Computed values

Compound, Symmetry, Case, Method, Remark, Result, experiment
ZrSi2-type HfSi2, -, -, LDA (VWN), -, density of electronic states g(E) within roughly 0.2 eV on either side of the Fermi level 0.258 states/eV per atom, -
Hf2PbC MAX phase, -, biaxially strained by -1.5% in the (0001) plane, N12, -, density of electronic states g(E) within roughly 0.2 eV on either side of the Fermi level 0.415 states/eV per atom; elastic strain energy 6.793 meV/atom; half-trace of the in-plane stress tensor (compression negative) -3.641 GPa, -
orthorhombic TiHfZr2, No. 65, -, WC, -, density of electronic states g(E) within roughly 0.2 eV on either side of the Fermi level 1.547 states/eV per atom; average Fermi velocity 4.033 10⁵ m/s, -
cubic CsRbNaAlH6, No. 216, biaxially strained by +1% in the (001) plane, DFT-r2SCAN, -, volume per atom 15 Å^3/atom, -
rhombohedral Cd2Fe3Si, No. 166, biaxially strained by +0.8% in the (0001) plane, WC, -, calculated E_g 0.0 eV, -
hexagonal Ba2AuCuP2, No. 187, -, DFT-HSE06, -, stiffness matrix element C33 94.25 GPa; stiffness matrix element C44 34.96 GPa; Poisson's ratio (Voigt–Reuss–Hill average) 0.246; polycrystalline longitudinal elastic wave velocity v_l 4.092 km/s; v_t (polycrystal) 2.375 km/s; elastic Debye temperature θ_D 269.4 K, -
cubic Ca3GaN, No. 221, -, DFT-PBEsol, -, volume per atom 22 Å^3/atom, -
tetragonal GaAl2P2As, No. 119, -, mBEEF, -, directionally averaged hole effective mass (harmonic mean) 0.295 m_e, -
orthorhombic Mo2WRh5, No. 38, -, r2SCAN+SOC, -, volume per atom 14 Å^3/atom, -
orthorhombic ZrGa2, No. 63, -, DFT (LDA), -, density of electronic states g(E) within roughly 0.2 eV on either side of the Fermi level 0.604 states/eV per atom, -
K4Na2Li2TeSe3, Fmm2, -, optB88-vdW, -, volume per atom 28 Å^3/atom, -
rhombohedral KNbO3, No. 160, biaxially strained by +1% in the (0001) plane, DFT-r2SCAN, -, calculated E_g 2.8 eV, -
monoclinic Zn2Sn2P3Sb, No. 5, -, DFT-PBEsol, doubtful: the gap is so narrow that the bands may be inverted, directionally averaged hole effective mass (harmonic mean) 0.078 m_e, -
trigonal Ca2SF2, No. 164, -, DFT-PBEsol, -, volume per atom 17 Å^3/atom, -
tetragonal MgTi2Cr, No. 123, -, DFT-PBEsol, -, ΔE_f 0.1 eV/atom, -
orthorhombic NbGe2, No. 70, -, r2SCAN+SOC, -, ΔE_f -0.3 eV/atom, "NbGe2 (hexagonal, P6222): formation enthalpy = -87.1 kJ/mol (298 K, derived from disproportionation temperature and thermodynamic data)"
tetragonal La2ZnGa, No. 123, -, TM, -, ΔE_f -0.4 eV/atom, -
PtPd2Zn, Pmmm, -, DFT-r2SCAN, -, calculated E_g 0.0 eV, -
monoclinic YScSn2, No. 6, -, HSE03, -, density of electronic states g(E) within roughly 0.4 eV on either side of the Fermi level 0.494 states/eV per atom, -
K2Ca2PAs, P4mm, -, DFT-r2SCAN, -, CBM effective mass 0.29 m_e, -
orthorhombic ZrTiSi2, No. 26, -, SevenNet-l3i5 (machine-learned potential), -, volume per atom 17 Å^3/atom, -
orthorhombic CuGaC4P2N2, No. 35, -, r2SCAN+D3(BJ)-ATM, doubtful: it relaxed to a cell whose proportions differ from the given one's by over 8%, volume per atom 23 Å^3/atom, -
tetragonal BaAu2O4, No. 88, "+2.4% strain along the [001] axis, no transverse cell relaxation", DFT-PBEsol, -, lowest q = 0 optical phonon frequency ν_opt (minus sign if imaginary) 79.56 cm^-1; average high-frequency dielectric constant 6.440; polarization-averaged long-wavelength refractive index 2.538, -
rhombohedral Al3B4N7, No. 160, -, sX-LDA, -, calculated E_g 4.1 eV, -
rhombohedral AlBAs2, No. 160, "-3% strain along the [1-100] axis, no transverse cell relaxation", DFT-r2SCAN, without LO-TO splitting, top zone-centre optical mode 648 cm^-1, -
rhombohedral MgCd3ZnTe5, No. 160, -, DFT-r2SCAN, -, CBM effective mass 0.12 m_e, -
Nb2GaC MAX phase, No. 194, -, DFT-HSE06, -, volume per atom 14 Å^3/atom, -
monoclinic Th3S3H3IBr2, No. 8, -, MS0, doubtful, CBM effective mass 1.46 m_e, -
tetragonal KCuInGaTe4, No. 82, -, DFT-PBEsol, -, ΔE_f -0.3 eV/atom, -
B19 VPt, -, +4.5% [001] uniaxial strain, DFT-r2SCAN, -, lattice parameter along the a axis 4.303 angstrom; b lattice parameter 2.668 angstrom; length of lattice vector c 4.993 angstrom; density 14.25 g/cm3; avg. NN distance r_NN 2.647 angstrom; shortest Pt nearest-neighbour distance 2.647 angstrom, VPt (Pmma): a = 4.42 Å (on the paper's own axes)
monoclinic CsSnF2Br, No. 8, -0.75% [010] uniaxial strain, DFT-PBEsol, without LO-TO splitting, top zone-centre optical mode 387 cm^-1, -
rhombohedral In7N2P4As, No. 160, -1.5% [11-20] uniaxial strain, GFN1-xTB (tight binding), -, volume per atom 24 Å^3/atom, -